Computed values

crystal; symmetry; case; method; remark; result; experimental value
α-tin; Fd-3m; -; DFT (LDA); -; "Poisson's ratio (Voigt–Reuss–Hill average) 0.280; empirical Vickers hardness estimate 3.568 GPa; speed of sound (longitudinal, polycrystalline) 3.668 km/s; aggregate shear-wave velocity VS 2.028 km/s; Debye temperature from elastic constants 207.0 K"; "Debye temperature = 210 K (gray); Sn (I41/amd): Poisson's ratio = 0.36, Vickers hardness = 0.05 GPa, longitudinal speed of sound = 3380 m/s (293 K), transverse speed of sound = 1670 m/s (298 K, rolled)"
PbGeO4; Cmmm; -; SevenNet-0+D3(BJ) (machine-learned potential); -; atomic volume 11.9 Å^3/atom; -
ZrPI; -; ultrathin sheet, biaxial in-plane strain ε = +3%; PET-MAD-S 1.6 (machine-learned potential); -; lowest optical phonon frequency at Γ (imaginary shown as negative) 79.07 cm^-1; -
HfZrP2F2; -; ultrathin sheet; DFT-PBE; doubtful; ionization energy 5.83 eV; -
Ge2COS; Cc; ε_biax = -1.5% in the (001) plane; MACE-MPA-0 (machine-learned potential); -; "ΔE vs. the undeformed cell 2.402 meV atom⁻¹; average in-plane stress (σxx + σyy)/2 (tensile > 0) -1.480 GPa"; -
GaP (gallium phosphide); -; pressurized to 4 GPa; GW (G0W0@PBE); -; computed minimum direct band gap 2.870 eV; GaP (F-43m) at ambient pressure: smallest direct gap = 2.77 eV (E0 transition)
ZrTa2C3; C2/m; ε_biax = +2.25% in the (001) plane; revPBE; -; electronic DOS in a window of about ±0.4 eV centered on the Fermi energy 0.299 states/eV per atom; -
InTe (indium monotelluride); P-6m2; -; DFT-r2SCAN; -; hole effective mass (harmonic mean over directions) 0.151 m_0; InTe (tetragonal, I4/mcm): hole mass = 0.26 m_e
Ga2SeS; Pmn21; -; r²SCAN+D3(BJ); -; computed band gap Eg 2.00 eV; -
GaNbSe4; P2/m; -; MACE-MPA-0 (machine-learned potential); doubtful: it includes the strain energy of another functional's geometry; formation energy from the elements -0.52 eV atom⁻¹; -
ordered CoGe0.5Si0.5; P2_1; -; DFT-PBE; -; "shortest Si nearest-neighbour distance 2.320 Å; maximum first-shell bond length around silicon 2.845 Å"; -
TaVSe5; I4mm; -; DFT-PBEsol; doubtful: it includes the strain energy of another functional's geometry; formation energy from the elements -0.13 eV atom⁻¹; -